compound; symmetry; system; functional; remark; result; lab value
(010) Mg2ZnO3 surface; Immm; film thickness 4.3 Å; GGA-PBE; -; electron affinity χ 2.80 eV; -
SrCdF4; R-3m; -; PET-MAD-S 1.6 (machine-learned potential); -; average volume per atom 14.5 Å^3/atom; -
LuHf2Zr; P-6m2; -; GGA-PBE; -; computed bandgap energy 0.00 eV; -
(100) ordered Ge0.5Si0.5O2 surface; Pmn21; film thickness 5.6 Å; GGA-PBE; doubtful: it includes the strain energy of another functional's geometry; surface energy per unit area 0.91 J/m2; -
β-GaSe; P63/mmc; -; PBEsol+D3(BJ); -; average volume per atom 23.2 Å^3/atom; volume = 24.13 Å³/atom (diffraction)
ScRu; -; (110) film, with a thickness of about 9 Å; GGA-PBE; -; "a-axis lattice constant 3.211 Å; length of lattice vector b 4.541 Å; mean nearest-neighbour distance 2.721 Å; height difference Δz between the highest and lowest atoms 6.710 Å"; -
gallium(II) sulfide; R-3m; sheet, 1-layer; r2SCAN+rVV10; -; E_vac − E_VBM 6.54 eV; GaS (P63/mmc): ionisation energy = 6.5 eV (ultraviolet photoemission in ultrahigh vacuum)
ordered Mg2Ge0.5Sn0.5O4; P3m1; substitutional Zn impurity at the Mg site (Zn_Mg) (site 2 of 2), substituted fraction x = 1/8; GGA-PBE; -; "a-axis lattice constant 6.127 Å; cell parameter along the c axis 5.154 Å; ⟨dNN⟩ (dopant site, 6-fold coordination) 2.259 Å; lattice volume change on a per-atom basis 0.361 %"; -
(10-11) Pd2Cu3 surface; R-3m; film thickness 4.7 Å; PET-OMat-S (machine-learned potential); -; surface energy per unit area 1.58 J/m2; -
FeCuIr4Se8; F-43m; neutral Fe-on-Ir antisite defect (Fe_Ir), supercell of 28 atoms; GGA-PBE; not the ground state; "near-Fermi-level density of states (DOS, window half-width ≈ 0.4 eV) 0.570 states/eV per atom; spin polarization ratio near the Fermi energy -29.79 %; net spin magnetisation per cell 9.196 μB; maximum local spin moment 2.999 μB"; -
(010) ordered In0.2Ga0.4Al0.4As surface; Cm; film thickness 4.1 Å; GGA-PBE; -; electron affinity χ 3.64 eV; -
(11-20) ZrSiC2 surface; P63mc; film thickness 5.0 Å; GGA-PBE; -; computed bandgap energy 0.00 eV; -
Fe2CoPt; Cmcm; (001) surface, 4.1 Å film; GGA-PBEsol; -; "near-Fermi-level density of states (DOS, window half-width ≈ 0.2 eV) 0.838 states/eV per atom; spin polarization ratio near the Fermi energy -53.24 %; maximum local spin moment 2.998 μB"; -
(10-10) MnNiTe2 surface; P-3m1; film thickness 10.5 Å; GGA-PBE; -; "near-Fermi-level density of states (DOS, window half-width ≈ 0.2 eV) 0.569 states/eV per atom; spin polarization ratio near the Fermi energy 19.60 %; maximum local spin moment 3.798 μB"; -
(100) tetragonal rutile tin dioxide surface; -; film thickness 11.9 Å; GGA-PBEsol; -; electron affinity χ 6.61 eV; SnO2 (P42/mnm): electron affinity = 4.9 eV
HfSnS4; Imma; substitutional P impurity at the S site (P_S) (next to 1 Hf and 2 Sn), substituted fraction x = 1/16; GGA-PBE; -; "net spin magnetisation per cell 1 μB; maximum local spin moment 0.308 μB"; -
Ge2SiN4; R3m; neutral N vacancy (V_N) (site 3 of 4), relative to the pure elements, supercell of 28 atoms; r2SCAN+rVV10; -; defect formation energy 4.41 eV; -
(11-20) InGa2SbAs2 surface; P3m1; film thickness 6.4 Å; PBE+D3; -; E_vac − E_VBM 4.89 eV; -
LaCuOSe; P4/nmm; (100) surface, 6.0 Å film; GGA-PBEsol; -; electron affinity χ 2.38 eV; -
Ba4ZrTi3O12; Im-3m; -; r2SCAN+D3(BJ)-ATM; -; average volume per atom 13.2 Å^3/atom; -
(110) tetragonal lanthanum dicarbide surface; I4/mmm; film thickness 11.0 Å; GGA-PBE; -; surface energy per unit area 0.63 J/m2; -
LaBi2O4Cl; P4/mmm; neutral native O interstitial (O_i), supercell of 32 atoms; PBEsol+D3(BJ); doubtful: the moment doesn't fit the electron count, so bands are partly filled on this k-mesh; "computed largest Eg near the Fermi energy 1.333 eV; computed energy separation between the highest filled and lowest empty states 0.000 eV"; undoped LaBi2O4Cl (P21/c): band gap = 2.79 eV (powder, optical absorption edge)
Li3Mg2; -; (110) film, with a thickness of about 9 Å; GGA-PBEsol; -; near-Fermi-level density of states (DOS, window half-width ≈ 0.2 eV) 0.552 states/eV per atom; -
Ti6Si6C11As; Cm; close pair; GGA-PBE; doubtful: it includes the strain energy of another functional's geometry; binding energy Eb of the defect pair (negative for attraction) -0.738 eV; -
In; Im-3m; (111) surface, 7.7 Å film; GGA-PBE; -; surface energy per unit area 0.31 J/m2; In (phase not stated): mean surface energy = 0.674 J/m² (high temperature, printed temperature unit doubtful)
Ti2NbN3; Immm; (001) surface, 18.2 Å film; r²SCAN; doubtful: it includes the strain energy of another functional's geometry; surface energy per unit area 2.78 J/m2; -
(11-20) ordered Mg0.5Zn0.5S surface; R3m; film thickness 5.8 Å; GGA-PBE; doubtful: it includes the strain energy of another functional's geometry; surface energy per unit area 0.51 J/m2; -
CuCrF4; Cmmm; -; SevenNet-l3i5 (machine-learned potential); -; "Voigt–Reuss–Hill shear modulus 12.02 GPa; VRH-averaged elastic modulus E 33.54 GPa"; -
magnesium manganite; I41/a; -; mBJ; not the ground state; maximum local spin moment 3.591 μB; -
InGaAl6As8; P1; -; HSE06; -; computed bandgap energy 2.06 eV; -
(10-11) ilmenite nickel titanate surface; -; film thickness 8.4 Å; PET-OMat-S (machine-learned potential); -; surface energy per unit area 1.26 J/m2; -
TaNbO5; Cm; -; GGA-PBE; -; "a-axis lattice constant 8.600 Å; length of lattice vector b 6.743 Å; cell parameter along the c axis 5.846 Å"; -